Computed values

Q: What does PW91 give for vacancy-ordered double perovskite rubidium hexabromostannate?
A: The computed lowest direct bandgap is 1.216 eV.

Q: What does PBE give for carbon at the nitrogen position (site 2 of 3) in Hf5N6Ti (P-3m1, #164) (16.7% C)?
A: The density of electronic states g(E) within roughly 0.4 eV on either side of the Fermi level is 0.302 states/eV per atom.

Task: estimate the r²SCAN result for CaGe2Pd2(100) (I4/mmm, #139) (6.4 Å film).
Answer: surface energy γ 1.09 J/m2

Task: estimate the PET-OMat-S+D3(BJ) (machine-learned potential) result for P substituting for Se (site 2 of 2) in epsilon-InSe (P-6m2) (1 in 16).
Answer: ΔE_sub 1.47 eV

Task: estimate the r²SCAN result for NbRu2ScSi2 (Pmn21, #31).
Answer: density of electronic states g(E) within roughly 0.4 eV on either side of the Fermi level 0.491 states/eV per atom

Task: estimate the PBEsol result for antimony at the silicon position in CGe2Si (P-4m2, #115) (1 in 8).
Answer: density of electronic states g(E) within roughly 0.4 eV on either side of the Fermi level 0.137 states/eV per atom

Q: What does BLYP give for Cd substituting for Sn in delta-AuSn (P63/mmc) (1 in 16) (remark: doubtful: it includes the strain energy of another functional's geometry)?
A: The ΔE_sub is -0.16 eV.

Q: What does LDA give for CN2NbTa2(010) (Amm2, #38) (9.2 Å film)?
A: The work function Φ is 4.50 eV.

Task: estimate the PBE+D3(BJ) result for AlGaIn2Se6 (Cm, #8).
Answer: E_form -0.55 eV per atom

Q: What does r2SCAN+D3(BJ) give for a sheet of Bi2S3 (R-3m) (2 layers)?
A: The average distance from each atom to its closest neighbor is 2.773 Å, the thickness between the outermost atoms is 15.98 Å and the average layer-to-layer distance is 9.374 Å.

Task: estimate the PBE+D3 result for the (010) surface of InGaS3 (Cm) (5.8 Å film).
Answer: E_vac − E_CBM 4.35 eV

Q: What does HSE06+D3(BJ) give for a sheet of BiSbOS2 (remark: doubtful)?
A: The valence band maximum below the vacuum level is 5.36 eV.

Task: estimate the PBE result for a neutral Hf vacancy in Hf3TiO8 (P-43m) (24-atom cell).
Answer: total spin magnetic moment of the cell 0.001 Bohr magnetons and largest local magnetic moment (spin contribution) 0.000 Bohr magnetons

Task: estimate the LDA result for zirconium at the hafnium position in CHf2N3Ta2 (P-6m2, #187) (1 in 8) (remark: doubtful: it includes the strain energy of another functional's geometry).
Answer: ΔE_sub 0.02 eV

Q: What does PBE+D3(BJ) give for PtSe4Sn (C2/c, #15)?
A: The lattice constant a is 10.88 Å, the cell length b is 7.596 Å, the lattice parameter c is 6.597 Å, the crystal density is 7.676 g cm⁻³, the average distance from each atom to its closest neighbor is 2.553 Å and the β (conventional cell) is 90.25 deg.

Experiment gives Cd0.5Zn0.5S0.5Se0.5 (wurtzite, P63mc) a band gap of 2.45 eV (film, 300 K, optical transmission).
Task: estimate the r²SCAN result for CdSSeZn(11-20) (R3m, #160) (4.0 Å film).
Answer: computed E_gap 2.66 eV

Q: What does PBE give for InN2Sc(11-20) (R-3m, #166) (8.2 Å film)?
A: The surface energy γ is 2.00 J/m2.

Task: estimate the LDA result for the (100) surface of Zn3S2Se (Imm2) (7.7 Å film) (remark: doubtful: it includes the strain energy of another functional's geometry).
Answer: surface energy γ 0.58 J/m2

Q: What does PBE give for the (110) surface of B2 CoAl (Pm-3m) (8.0 Å film)?
A: The density of electronic states g(E) within roughly 0.2 eV on either side of the Fermi level is 0.747 states/eV per atom.

Task: estimate the SCAN result for FeSi-type ruthenium monosilicide(001) (9.4 Å film) (remark: doubtful: it includes the strain energy of another functional's geometry).
Answer: surface energy γ 2.36 J/m2

Task: estimate the PBE result for KNaNbO6Ta (F-43m, #216) (remark: doubtful: the cell and its end members may not have kept one structure).
Answer: mixing energy relative to K2TaNbO6 and Na2TaNbO6 in the Fm-3m structure 2.259 meV per atom

Experimentally, MgGeN2 (Pna21) has a band gap of 4.28 eV (film, optical transmittance).
Q: What does GLLB-SC give for magnesium germanium nitride (MgGeN2) (P3m1, #156)?
A: The computed lowest direct bandgap is 1.007 eV.

Experiment gives Fe4N (Pm-3m) an ordered moment of 2 μB (perovskite type, for Fe, Fe(f) site).
Q: What does PBE give for γ′-Fe4N (Pm-3m)?
A: The density of electronic states g(E) within roughly 0.4 eV on either side of the Fermi level is 1.008 states/eV per atom, the spin polarization near the Fermi level is -49.65 % and the largest local magnetic moment (spin contribution) is 2.952 Bohr magnetons.

Task: estimate the PBE+D3(BJ) result for a two-dimensional (2D) nanosheet of Bi2Te3-type indium(III) telluride (2 layers).
Answer: work function Φ 5.22 eV